Calculated properties

compound; symmetry; functional; max. ΔG_pbx per Mo atom (pH 0, −0.2 to 0.2 V) [eV]
Mo3S4; P63/m; derived from a Pourbaix diagram (r²SCAN, with tabulated energies of ions and oxides); 0.77